First-principles data

HSE06 hybrid DFT run on monoclinic AlB5P5As (Pm, #6), point defect V_P^0 (site 3 of 5), 24 atoms/cell (remark: doubtful: the cell, or its vacuum, may be too small for this result) finished: computed largest eigenvalue gap in the neighborhood of the Fermi level = 0.635 eV
AM05 run on cubic yttrium sesquioxide, point defect H_O, 1 out of 24 finished: computed largest eigenvalue gap in the neighborhood of the Fermi level = 3.430 eV, computed energy separation between the highest filled and lowest empty states = 0.628 eV; vs observed: undoped Y2O3 (Ia-3): band gap 5.6 eV (approximate value)
evGW@r2SCAN run on monoclinic Ga2Si2O7 (P2_1/c, #14) finished: computed largest eigenvalue gap in the neighborhood of the Fermi level = 7.490 eV, computed energy separation between the highest filled and lowest empty states = 7.490 eV
HSE06 hybrid DFT run on trirutile-type magnesium ditantalate finished: computed largest eigenvalue gap in the neighborhood of the Fermi level = 4.442 eV, computed energy separation between the highest filled and lowest empty states = 4.442 eV; vs observed: optical gap 4.28 eV (at an unstated temperature, from the absorption edge in transmission, on a single crystal)
DFT (PBEsol) run on MgZn6S3Te4 (Cm) finished: computed largest eigenvalue gap in the neighborhood of the Fermi level = 1.012 eV, computed energy separation between the highest filled and lowest empty states = 1.012 eV
HSE06 hybrid DFT run on tetragonal Al2Ga5InN8 (P-42m, #111), point defect V_Al^0 (site 2 of 2), 32 atoms/cell (remark: doubtful: the k-mesh, or the interpolation on it, may be too coarse) finished: computed largest eigenvalue gap in the neighborhood of the Fermi level = 1.389 eV, computed energy separation between the highest filled and lowest empty states = 0.000 eV, cell spin magnetic moment = 1 μB, highest spin magnetic moment among all atomic sites = 0.192 μB
HSE06 hybrid DFT run on monoclinic GaAl4P3As2 (Cm, #8) finished: computed largest eigenvalue gap in the neighborhood of the Fermi level = 1.936 eV, computed energy separation between the highest filled and lowest empty states = 1.936 eV
vdW-DF-cx run on orthorhombic TaK3Se2Po2 (Fmm2, #42) finished: computed largest eigenvalue gap in the neighborhood of the Fermi level = 1.331 eV, computed energy separation between the highest filled and lowest empty states = 1.331 eV
r2SCAN+rVV10 run on rhombohedral Zn3Cd4Se2Te5 (R3m, #160) finished: computed largest eigenvalue gap in the neighborhood of the Fermi level = 0.746 eV, computed energy separation between the highest filled and lowest empty states = 0.746 eV
r2SCAN meta-GGA run on TiSnTe4 (I-4) finished: computed largest eigenvalue gap in the neighborhood of the Fermi level = 0.216 eV, computed energy separation between the highest filled and lowest empty states = 0.216 eV
HSE06 hybrid DFT run on monoclinic AuK2AsS4 (P2_1/m, #11) finished: computed largest eigenvalue gap in the neighborhood of the Fermi level = 1.927 eV, computed energy separation between the highest filled and lowest empty states = 1.927 eV
HSE06 hybrid DFT run on triclinic GaInTe3 (P1, #1), point defect Ga_In^0, 30 atoms/cell finished: computed largest eigenvalue gap in the neighborhood of the Fermi level = 1.027 eV, computed energy separation between the highest filled and lowest empty states = 1.027 eV
WC run on rhombohedral Al4GaP4As (R3m, #160) finished: computed largest eigenvalue gap in the neighborhood of the Fermi level = 1.297 eV, computed energy separation between the highest filled and lowest empty states = 1.297 eV
DFT (PBEsol) run on cadmoselite (cadmium(II) selenide), point defect C_Se, 1 out of 18 (remark: doubtful: the moment doesn't fit the electron count, so bands are partly filled on this k-mesh) finished: computed largest eigenvalue gap in the neighborhood of the Fermi level = 0.354 eV, computed energy separation between the highest filled and lowest empty states = 0.000 eV; vs observed: undoped CdSe (P63mc): band gap 1.7 eV (300 K)
CAM-B3LYP+SOC run on tetragonal Al3GaSb4 (I-42m, #121), point defect Bi_Sb, 1 out of 20 finished: computed largest eigenvalue gap in the neighborhood of the Fermi level = 3.610 eV, computed energy separation between the highest filled and lowest empty states = 3.610 eV
DFT-LDA run on monoclinic silver(I) tricyanomethanide (AgC4N3) (Cm, #8), point defect Se_C (site 3 of 3), 1 out of 16 finished: computed largest eigenvalue gap in the neighborhood of the Fermi level = 1.386 eV, computed energy separation between the highest filled and lowest empty states = 0.994 eV
HSE06 hybrid DFT run on monoclinic Ba6SSe3Te2 (C2/m, #12) finished: computed largest eigenvalue gap in the neighborhood of the Fermi level = 2.493 eV, computed energy separation between the highest filled and lowest empty states = 2.493 eV
DFT (PBEsol) run on monoclinic SnCaBa2Se4 (P2/m, #10), point defect In_Sn, 1 out of 4 finished: computed largest eigenvalue gap in the neighborhood of the Fermi level = 0.461 eV, computed energy separation between the highest filled and lowest empty states = 0.000 eV
HSE06 hybrid DFT run on monoclinic AgIBr2 (C2/m, #12), point defect Hg_Ag, 1 out of 8 finished: computed largest eigenvalue gap in the neighborhood of the Fermi level = 0.369 eV, computed energy separation between the highest filled and lowest empty states = 0.000 eV
GW (G0W0@PBE) run on β-YPS, point defect La_Y, 1 out of 6 finished: computed largest eigenvalue gap in the neighborhood of the Fermi level = 7.333 eV, computed energy separation between the highest filled and lowest empty states = 7.333 eV
r2SCAN+rVV10 run on monoclinic Sn2ZrSSe5 (Cm, #8), point defect N_S, x_N = 25% finished: computed largest eigenvalue gap in the neighborhood of the Fermi level = 0.518 eV, computed energy separation between the highest filled and lowest empty states = 0.000 eV
r2SCAN+D3(BJ)-ATM run on tetragonal ZnCaSi2N4 (I-4, #82), point defect V_Si^0 (site 1 of 2), 40 atoms/cell finished: computed largest eigenvalue gap in the neighborhood of the Fermi level = 2.358 eV, computed energy separation between the highest filled and lowest empty states = 2.358 eV
optB88-vdW run on orthorhombic Zn4SSe2Te (Amm2, #38), point defect Hg_Zn (next to 2 Se and 2 Te), 1 out of 16 finished: computed largest eigenvalue gap in the neighborhood of the Fermi level = 0.315 eV, computed energy separation between the highest filled and lowest empty states = 0.315 eV
HSE06 hybrid DFT run on PbIn2F4, point defect Pb_In^0 in a sheet, 28 atoms/cell (remark: doubtful) finished: computed largest eigenvalue gap in the neighborhood of the Fermi level = 2.123 eV, cell spin magnetic moment = 1 μB